crystal & symmetry & system & theory & remark & result & experiment \\
\hline
Ga2SeS & - & sheet & DFT (PBE) & - & mean 2D Young's modulus 71.67 N/m & - \\
O₂Si & P6₃22, #182 & under an applied pressure of 2 GPa & DFT (PBE) & - & relative volume change -5.449 % & - \\
GePt₂Si & Pmc2₁, #26 & - & DFT (PBE) & - & density 12.61 g/cm3; mean nearest-neighbour distance 2.450 Å; cell length a 3.687 Å; lattice parameter b 6.098 Å; unit-cell edge length c 5.749 Å; mean Pt-site bond distance (CN = 10) 2.740 Å & - \\
Pb₄Pd & Ccce, #68 & -0.5% [010] uniaxial strain & DFT (PBE) & doubtful & near-Fermi-level density of states (DOS, window half-width ≈ 0.2 eV) 0.477 states/eV per atom & - \\
SSnTe & R3m, #160 & - & HSEsol & - & calculated E_g 0.00 eV & - \\
NbSi₈Ta₂Ti & C222, #21 & -2.4% isotropic strain within the (010) plane & PET-OMat-S (machine-learned potential) & - & E_strain 24.54 meV/atom; ⟨σ_∥⟩ (tension positive) -11.65 GPa & - \\
Ba₂HfO₆Pb & P4/mmm, #123 & - & DFT (PBEsol) & doubtful & hole effective mass m_h* harmonically averaged over directions 0.858 m_0 & - \\
AlAsIn₃P₃ & Aem2, #39 & - & SevenNet-0 (machine-learned potential) & - & cell volume per atom 25.5 Å³/atom & - \\
AsCdIZn & R3m, #160 & -3% (0001) biaxial strain, out-of-plane dimension fixed & DFT (PBEsol) & - & calculated E_g 0.00 eV & - \\
BaO₂ & I4/mmm, #139 & with the lattice vectors of SrO₂ & r2SCAN+rVV10 & - & Hill-averaged shear modulus G_H 52.25 GPa; E_VRH 142.2 GPa; C11 277.3 GPa; C12 240.0 GPa; C13 57.32 GPa & - \\
MoSSe & P-6m2 & - & GFN1-xTB (tight binding) & doubtful: it relaxed to a cell whose proportions differ from the given one's by over 8% & hole effective mass m_h* harmonically averaged over directions 1.462 m_0 & - \\
CdAg & Pm-3m & - & r2SCAN+rVV10 & - & cell volume per atom 18.3 Å³/atom & volume = 18.46 Å³/atom (diffraction) \\
F₈MgMn₃ & Immm, #71 & - & LDA+U & - & magnetic moment 0.42 μB/atom & - \\
InN₂Sc & P4/nmm, #129 & - & PET-MAD-S 1.6 (machine-learned potential) & without LO-TO splitting & highest phonon wavenumber at q = 0 (without LO–TO splitting) 594 cm^-1 & - \\
Ag₂NiPd & Pmmm, #47 & +0.8% isotropic strain within the (010) plane & DFT (PBE) & - & cell length a 2.822 Å; lattice parameter b 3.890 Å; unit-cell edge length c 5.637 Å; density 10.22 g/cm3; mean nearest-neighbour distance 2.752 Å; shortest bond length from Ag to its first coordination sphere 2.719 Å & - \\
L10 MnGa & P4/mmm & at 9 GPa & DFT-LDA & - & near-Fermi-level density of states (DOS, window half-width ≈ 0.2 eV) 0.491 states/eV per atom; mean Fermi speed 4.985 10⁵ m/s; spin polarization ratio near the Fermi energy -27.03 %; maximum atom-resolved spin moment 2.334 Bohr magnetons & - \\
InN₄Sc₃ & P2₁/m, #11 & +1.5% [100] uniaxial strain & DFT (PBE) & - & cell volume per atom 12.0 Å³/atom & - \\
AlO₃Sc & C2/m, #12 & -3% [010] uniaxial strain & rigid-ion Morse (force field) & - & cell volume per atom 10.2 Å³/atom & unstrained AlO3Sc (Pnma): volume = 9.30 Å³/atom (293 K, diffraction) \\
BaSr2Ti3O9 & Cmmm & - & WC & - & formation enthalpy -3.48 eV per atom & - \\
S₅Se₃TaW₃ & P3m1, #156 & - & r2SCAN meta-GGA & doubtful: it includes the strain energy of another functional's geometry & formation enthalpy -0.84 eV per atom & - \\
rhombohedral S₂W & - & +1% [0001] uniaxial strain & PBE+D3(BJ) & - & cell length a 3.156 Å; unit-cell edge length c 18.29 Å; density 7.832 g/cm3; mean nearest-neighbour distance 2.408 Å; shortest bond length from S to its first coordination sphere 2.408 Å; longest S–X distance (X = first-shell neighbor) 2.408 Å & unstrained S2W (3R, R3m): a = 3.158, c = 18.49 Å, density = 7.73 g/cm³ \\
FeNSe₂Sr & P4/mmm, #123 & - & DFT (PBEsol) & doubtful: it includes the strain energy of another functional's geometry & formation enthalpy -0.53 eV per atom & - \\
K5AuPAs & P63mc & - & DFT-LDA & - & calculated E_g 0.49 eV & - \\
GaIn₃N₄ & Cc, #9 & - & SCAN & doubtful: it includes the strain energy of another functional's geometry & energy measured from that of the Cm ordering with an unlike-pair fraction of 42% -8.110 meV/atom & - \\